First-principles data

PET-OMat-S (machine-learned potential) gives AgCuHgSiTe₄ [No. 82] a volume of 31 Å³ per atom.
DFT-r2SCAN predicts that MgZn₄SSe₄ [No. 119] (remark: without LO-TO splitting) has a top optical phonon of 347 cm⁻¹.
DFT-PBEsol gives scheelite LuVO₄ ((110) in-plane biaxial strain of +2.4%) a volume of 11 Å³ per atom. Measurements on unstrained LuVO4 (I41/amd) find a volume of 12.80 Å³/atom (298 K, diffraction).
r²SCAN+D3(BJ)-ATM+SOC predicts that Ca₄TeSe₃ [No. 166] has a hole mass (harmonic mean over directions) of 0.467 m_e.
DFT-r2SCAN predicts that Cs₄I₃F [No. 221] has a volume of 54 Å³ per atom.
DFT-HSE06 predicts that Pb3Zn3Te5Se [Cm] has a computed band gap of 0.9 eV.
DFT-PBEsol gives Ag₁₀InSn [No. 12] (+3% equibiaxial strain in (001), other strain components zero) a density of states within about 0.4 eV of the Fermi level of 0.278 states/eV per atom, an energy relative to the unstrained cell of 19.68 meV/atom and a mean in-plane stress, positive in tension of 5.465 GPa.
DFT (LDA) predicts that RhNiCu₂ [No. 25] has a density of states within about 0.2 eV of the Fermi level of 1.300 states/eV per atom, a mean Fermi velocity of 2.138 10⁵ m/s and a largest spin moment on one atom of 0.000 μB.
PET-MAD-S 1.6 (machine-learned potential) predicts that SrSiN₂ [No. 122] has an elastic constant C44 of 92.36 GPa, a Poisson's ratio (Hill average) of 0.281, a longitudinal speed of sound in a polycrystal of 7.225 km/s, a transverse speed of sound in a polycrystal of 3.990 km/s and an elastic Debye temperature of 561.6 K.
LDA (VWN) gives Ti₂Au₃ [No. 129] a density of states within about 0.2 eV of the Fermi level of 0.663 states/eV per atom and a largest spin moment on one atom of 0.000 μB.
HSEsol+SOC predicts that Hf₂V₃Pt [No. 166] (remark: without LO-TO splitting) has a top optical phonon of 333 cm⁻¹.
rVV10 gives CuAu₃F₈ [No. 12] an energy of formation of -1.1 eV per atom.
PET-OMat-S (machine-learned potential) predicts that InNiF6 [R-3] has a bulk modulus of 34 GPa.
DFT-r2SCAN predicts that MgNiSi [No. 129] has an energy of formation of -0.4 eV per atom.
DD-r²SCANH predicts that ScInAl₂N₄ [No. 115] (under 5 GPa) has a computed band gap of 3.7 eV.
LC-ωPBE gives chalcopyrite CuAlSe₂ (+1.5% strain applied along the [110] axis) a computed band gap of 7.1 eV. In experiments on unstrained CuAlSe2 (I-42d), the band gap is 2.67 eV (295 K).
PET-MAD-S 1.6 (machine-learned potential) predicts that HfSnO₄ [No. 65] (under 9 GPa) has a volume of 12 Å³ per atom.
DFT-PBEsol gives MgYAl [No. 194] a density of states within about 0.2 eV of the Fermi level of 0.781 states/eV per atom.
DFT-r2SCAN gives Sc₃MgO [No. 221] a volume of 18 Å³ per atom.
DFT-PBEsol predicts that Sr₄GeS₅ [No. 139] has an elastic Debye temperature of 336.1 K.
DFT-r2SCAN gives La₄As₃Sb [No. 65] an energy of formation of -1.8 eV per atom.
BLYP+D3(BJ) predicts that Al₂O₃ [No. 160] (+3% equibiaxial strain in (0001), other strain components zero) has an energy relative to the unstrained cell of 27.47 meV/atom and a mean in-plane stress, positive in tension of 14.70 GPa.
MACE-MPA-0 (machine-learned potential) predicts that ZrAuGaSn [P-1] has a volume of 20 Å³ per atom.
PBEsol+SOC gives double perovskite Ba₂ErTaO₆ a largest spin moment on one atom of 2.742 μB and a largest orbital moment on one atom, in size of 4.296 μB.